Simulation summary

## BaSn [Pm-3m]
r2SCAN+rVV10 results
width of the hyperbolic energy window: 0.00 eV
C*: 10
lightness L*: 79
CIE a*: 9
b* (yellowness/blueness): 5
smallest principal plasma frequency ħω_p: 5.15 eV

## PbHgZrS4 [I-4]
hybrid DFT (HSE06) results
calculated minimum direct band gap: 1.96 eV
density: 5.59 g/cc
ΔE vs. competing phases: 202 meV/atom

## antifluorite magnesium silicide
DD-r2SCANH results
calculated bandgap energy: 0.70 eV
expt.: band gap 0.77 eV (extrapolated to 0 K)

## Mg3Ag12Cd3Al2 [R32]
DFT (r2SCAN) results
atomic volume: 18.0 Å³/atom

## La₃AlO [Pm3̄m]
r2SCAN+rVV10 results
atomic volume: 25.3 Å³/atom

## Ga(NH₂)F₂ [Cmc2₁]
r2SCAN+rVV10 results
formation energy per atom: -1.60 eV per atom

## TaPtTe₅ [Cmcm]
r2SCAN+rVV10 results
spin polarization of the current (negative for minority spin): 0.0 %
rms Fermi velocity: 7.27 10⁵ m/s
smallest principal plasma frequency: 0.92 eV
ρλ: 40.2 10⁻¹⁶ Ω m²
ρ × λ (best axis): 22.9 10⁻¹⁶ Ω m²
resistivity × electron MFP, worst axis: 293.5 10⁻¹⁶ Ω m²

## YAsTe₄ [P4mm]
r2SCAN+D4 results
density: 6.43 g/cc
ΔE vs. competing phases: 86 meV/atom
density of states at the Fermi level: 0.26 per eV per atom